Calculated properties

tetragonal ordered PbSe0.5Te0.5 in No. 99, +1% uniaxial strain along [001], other dimensions held by r2SCAN → min. optical phonon freq. at Γ (imag. as negative) -41.01 cm^-1
orthorhombic Dy3Cr2Si2As in No. 63 by PBE → E_form -0.66 eV per atom
tetragonal Ta2V3CN4 in No. 139 by PET-MAD-S 1.6 (machine-learned potential) → cell volume per atom 9.6 Å³ per atom
monoclinic ordered HgSe0.4Te0.6 in No. 5, -3% biaxial strain in the (001) plane by PBE → strain energy 9.398 meV/atom, ⟨σ∥⟩ (tension positive) -1.483 GPa
zinc-blende AgI, -3% biaxial strain in the (001) plane by GW (G₀W₀@PBE) → calculated direct gap Eg,dir 2.271 eV; vs expt.: unstrained AgI (zincblende, F-43m): band gap 2.8 eV
Pb5Ge3O8 in Cm by LDA → hole effective mass (harmonic mean over directions) 3.163 m_e
orthorhombic SrZrGaSb in No. 38, -2% uniaxial strain along [100] by PBE → density of electronic states g(E) within roughly 0.2 eV on either side of the Fermi level 0.652 states/eV per atom, average vF 3.409 10⁵ m/s, uniaxial stress (tension positive) -1.112 GPa
trigonal TiO2 in No. 152 by LDA → calculated bandgap energy 3.51 eV; vs expt.: TiO2 (anatase, I41/amd): band gap 3.2 eV